{"compound": "rhombohedral BTe", "space_group": "R-3m, rhombohedral", "method": "DD-r²SCANH", "calculated min. direct gap [eV]": 3.315}
{"compound": "corundum-type In2O3", "space_group": "R-3c, rhombohedral", "system": "-1.5% (11-20) biaxial strain", "method": "HSE06 hybrid DFT", "calculated min. direct gap [eV]": 2.805, "measured": "unstrained In2O3 (cubic, Ia-3): band gap = 2.8 eV"}
{"compound": "cubic TiRhAs", "space_group": "F-43m, cubic", "method": "DD-r²SCANH", "calculated min. direct gap [eV]": 2.309}
{"compound": "CsKAg2ZrS4", "space_group": "P2", "system": "+2.4% biaxial strain in the (010) plane, other dimensions held", "method": "HSE06 hybrid DFT", "calculated min. direct gap [eV]": 3.439}
{"compound": "TiSnO4", "space_group": "Cmmm", "system": "on the lattice of HfSnO4", "method": "HSE06 hybrid DFT", "calculated min. direct gap [eV]": 2.963}
{"compound": "orthorhombic GaAl2Sb3", "space_group": "C222_1, orthorhombic", "method": "HSE06 hybrid DFT", "calculated min. direct gap [eV]": 1.554}
{"compound": "monoclinic Cs2ScAlTe4", "space_group": "C2, monoclinic", "method": "mBEEF", "calculated min. direct gap [eV]": 2.405}
{"compound": "NaKF2", "space_group": "R-3m", "method": "SCAN+rVV10", "calculated min. direct gap [eV]": 6.984}
{"compound": "RbLiCdTe2", "space_group": "I-4m2", "method": "M11-L", "calculated min. direct gap [eV]": 2.488}
{"compound": "rhombohedral KMg4Sb3", "space_group": "R-3m, rhombohedral", "system": "+3% (0001) biaxial strain", "method": "DD-r²SCANH", "calculated min. direct gap [eV]": 1.444}
{"compound": "Ba2ZrSnO6", "space_group": "Fm-3m", "method": "TASK", "calculated min. direct gap [eV]": 5.469, "measured": "BaZr0.5Sn0.5O3 (alloy, Pm-3m): band gap = 4.2 eV (UV-vis diffuse reflectance at room temperature)"}
{"compound": "tetragonal RbNa2SbO4", "space_group": "I-42m, tetragonal", "system": "+2% (001) biaxial strain", "method": "HISS", "calculated min. direct gap [eV]": 5.279}
{"compound": "hexagonal ordered GaTe0.5S0.5", "space_group": "P6_3mc, hexagonal", "system": "at a pressure of 3 GPa", "method": "HSE06+D3", "calculated min. direct gap [eV]": 1.334}
{"compound": "AlSb", "system": "at a pressure of 1 GPa", "method": "DD-RSH-CAM", "calculated min. direct gap [eV]": 2.163, "measured": "AlSb (F-43m) at ambient pressure: smallest direct gap = 2.22 eV (300 K)"}
{"compound": "cubic ordered Mg0.25Zn0.75S", "space_group": "P-43m, cubic", "system": "-1.5% (001) biaxial strain", "method": "r2SCAN meta-GGA", "calculated min. direct gap [eV]": 2.969, "measured": "Mg0.25Zn0.75S (alloy, P63mc): band gap = 3.95 eV (film, 300 K, optical transmission)"}
{"compound": "chalcopyrite CaGeN2", "method": "DFT-LDA", "calculated min. direct gap [eV]": 2.821}
{"compound": "monoclinic Rb2LaBiTe4", "space_group": "P2/m, monoclinic", "system": "with the lattice vectors of Cs2LaBiTe4", "method": "HISS", "calculated min. direct gap [eV]": 2.327}
{"compound": "tetragonal ordered AlP0.75Sb0.25", "space_group": "I-42m, tetragonal", "method": "HISS", "calculated min. direct gap [eV]": 2.151}
{"compound": "orthorhombic ordered Mg0.6Zn0.4O", "space_group": "Immm, orthorhombic", "system": "at a pressure of 6 GPa", "method": "r2SCAN meta-GGA", "calculated min. direct gap [eV]": 3.993}
{"compound": "rhombohedral InGaZnO4", "space_group": "R3m, rhombohedral", "method": "DFT-LDA", "calculated min. direct gap [eV]": 1.183, "measured": "InGaZnO4 (R-3m): band gap = 3.27 eV (powder, optical gap)"}
{"compound": "orthorhombic CdSiO3", "space_group": "Ibam, orthorhombic", "method": "HSE06 hybrid DFT", "calculated min. direct gap [eV]": 4.472, "measured": "CdSiO3 (P21/c): band gap = 5.1 eV (powder, 10 K, synchrotron UV-VUV luminescence excitation edge)"}
{"compound": "rhombohedral TlScF6", "space_group": "R-3, rhombohedral", "system": "at a pressure of 15 GPa", "method": "HISS", "calculated min. direct gap [eV]": 7.658}
{"compound": "rhombohedral In4AlAs4Sb", "space_group": "R3m, rhombohedral", "method": "HSE06 hybrid DFT", "calculated min. direct gap [eV]": 0.520}
{"compound": "rhombohedral Pb2Sn2SeTe3", "space_group": "R3m, rhombohedral", "system": "-0.5% (0001) biaxial strain", "method": "PBEsol0", "calculated min. direct gap [eV]": 1.013, "strain-induced change in total energy [meV atom⁻¹]": 0.407, "mean in-plane normal stress in the tension-positive convention [GPa]": -0.389}